Computed values

Task: estimate the rev-vdW-DF2 result for anatase TiO2 [I41/amd] (remark: without LO-TO splitting).
Answer: highest phonon wavenumber at q = 0 (without LO–TO splitting) 611 cm^-1
Experiment gives TiO2 (I41/amd) a highest zone-centre phonon of 639 cm⁻¹ (anatase, powder, Raman).